First-principles data

TiPtSi (#216) | PBE | ε∞ (isotropic average) 17.91 | zero-frequency electronic refractive index (directional average) 4.231 | optical birefringence (extraordinary minus ordinary) 0.000
RbOH (#11) | LDA | ε∞ (isotropic average) 2.552 | zero-frequency electronic refractive index (directional average) 1.597
ordered PbS0.5Se0.5 (#115) | PBEsol (remark: doubtful) | ε∞ (isotropic average) 8.093 | zero-frequency electronic refractive index (directional average) 2.845
defect chalcopyrite CdGa2Te4 (#82) | PBEsol (remark: doubtful) | ε∞ (isotropic average) 10.61 | zero-frequency electronic refractive index (directional average) 3.257; vs experiment: refractive index = 3 (spectroscopic ellipsometry)
rock-salt BaTe (Fm-3m) | PBEsol | ε∞ (isotropic average) 6.350 | zero-frequency electronic refractive index (directional average) 2.520 | optical birefringence (extraordinary minus ordinary) 0.000; vs experiment: electronic permittivity = 5.66 (rock-salt), refractive index = 2.52 (at 535 nm)
zinc-blende CdS (F-43m), at 8 GPa | PBEsol (remark: doubtful) | ε∞ (isotropic average) 6.303 | zero-frequency electronic refractive index (directional average) 2.511; vs experiment: CdS (hawleyite, F-43m) at ambient pressure: refractive index = 2.5 (at 589 nm); CdS (zincblende, F-43m) at ambient pressure: electronic permittivity = 5.27
InPbI3 (#63) | PBEsol | ε∞ (isotropic average) 7.843 | zero-frequency electronic refractive index (directional average) 2.801
CaZn2P2 (#164) | PBEsol (remark: doubtful) | ε∞ (isotropic average) 11.40 | zero-frequency electronic refractive index (directional average) 3.376
CsRbFCl (#99), +1.5% strain applied along the [110] axis | PBE | ε∞ (isotropic average) 2.172 | zero-frequency electronic refractive index (directional average) 1.474
ordered W0.5Mo0.5Se2 (#51), +1% (001) biaxial strain, out-of-plane dimension fixed | PBE+D3(BJ) (remark: doubtful) | ε∞ (isotropic average) 13.41 | zero-frequency electronic refractive index (directional average) 3.662
beta-Si3N4, -2.4% (10-10) biaxial strain, out-of-plane dimension fixed | r2SCAN | ε∞ (isotropic average) 3.969; vs experiment: unstrained Si3N4 (P63/m): electronic permittivity = 4
α-Li3N, +3% (10-10) biaxial strain, out-of-plane dimension fixed | PBEsol (remark: doubtful) | ε∞ (isotropic average) 6.057
ordered Y3In0.5Al0.5N4 (#12) | PBEsol (remark: doubtful) | ε∞ (isotropic average) 9.912
cubic Na3SbSe4 | PBE (remark: doubtful) | ε∞ (isotropic average) 6.048 | zero-frequency electronic refractive index (directional average) 2.459
NaCl | PBE+D3 | ε∞ (isotropic average) 2.503 | zero-frequency electronic refractive index (directional average) 1.582 | optical birefringence (extraordinary minus ordinary) 0.000; vs experiment: electronic permittivity = 2.25 (table mostly at 300 K), refractive index = 1.544 (rocksalt, white light)
TiGeO4 (#65), +1% (010) biaxial strain, out-of-plane dimension fixed | PBEsol (remark: doubtful) | ε∞ (isotropic average) 6.069
TiSiO4 (#65), ε_biax = -0.75% in the (010) plane | PBEsol (remark: doubtful) | ε∞ (isotropic average) 5.720
MgO, ε_biax = -0.8% in the (001) plane | PBEsol | ε∞ (isotropic average) 3.259 | zero-frequency electronic refractive index (directional average) 1.805 | optical birefringence (extraordinary minus ordinary) 0.009; vs experiment: unstrained MgO (Fm-3m): electronic permittivity = 3.01 (single crystal, two-oscillator Lorentz fit, IR reflectance dispersion analysis), refractive index = 1.732 (powder, at 589 nm, grain immersion)
pyrite-type MgTe2 | PBEsol (remark: doubtful) | ε∞ (isotropic average) 11.04 | zero-frequency electronic refractive index (directional average) 3.323
ScYN2 (#156) | PBE | ε∞ (isotropic average) 7.071 | zero-frequency electronic refractive index (directional average) 2.659 | frequency of the lowest Γ-point optical mode (negative values denote imaginary frequencies) 218.8 cm⁻¹
AlSb (F-43m) | PBEsol | ε∞ (isotropic average) 12.01; vs experiment: electronic permittivity = 10.2 (cubic)
ordered Cd0.25Hg0.25Mg0.5Se (#25) | PBE (remark: doubtful) | ε∞ (isotropic average) 6.901
ordered W0.5Mo0.5SeTe (#156), ε_biax = +0.75% in the (0001) plane | PBE+D3(BJ) (remark: doubtful) | ε∞ (isotropic average) 15.85 | zero-frequency electronic refractive index (directional average) 3.981
O3-NaCoO2, -1.5% strain applied along the [0001] axis | PBEsol (remark: doubtful) | ε∞ (isotropic average) 8.242 | zero-frequency electronic refractive index (directional average) 2.871